When rhombohedral Li4TaNb3O12 in R3, rhombohedral is calculated with HSE06 hybrid DFT, the high-frequency dielectric constant is 4.54, the RI is 2.13, the birefringence Δn is 0.043, the sub-bandgap reflectance is 0.130 and the αe is 27.3 Å³ per formula unit.

When orthorhombic MgZnPtO4 in Imma, orthorhombic is calculated with r2SCAN meta-GGA, the max. phonon frequency is 687 cm-1, the maximum longitudinal phonon frequency at the Gamma point is 687 cm-1, the DOS-weighted average phonon frequency ωav is 388 cm-1, the Debye temperature θD from the average phonon frequency is 743 K, the maximum phonon gap is 0 cm-1 and the zero-point energy (ZPE) is 72.1 meV per atom.

When orthorhombic DyCrO3 in Pnma, orthorhombic is calculated with r2SCAN+U, the volume per atom is 11 Å^3/atom. Experiment gives DyCrO3 (Pnma) a volume of 11.01 Å³/atom (diffraction).

We ran r2SCAN + spin-orbit coupling on CB electrons in cubic DyAuPb in F-43m, cubic (remark: The undoped crystal's own electrons and holes change the coefficient by 10 μV/K or more up to 10²⁰ per cm³ at 300 K, up to 10²⁰ at 600 K and up to 10²⁰ at 900 K, and the second set's often at heavier doping and lower temperature too. Those values hang on the overlap, and on giving electrons and holes the same relaxation time. r2SCAN can close a real gap. In the DFT code and without spin-orbit coupling, HSE06 gives these bands no gap) and found that its (S²σ/τ)_max at T = 300 K is 11 ×10¹⁰ W/(m K² s), its (S²σ/τ)_max at T = 600 K is 37 ×10¹⁰ W/(m K² s) and its (S²σ/τ)_max at T = 900 K is 74 ×10¹⁰ W/(m K² s).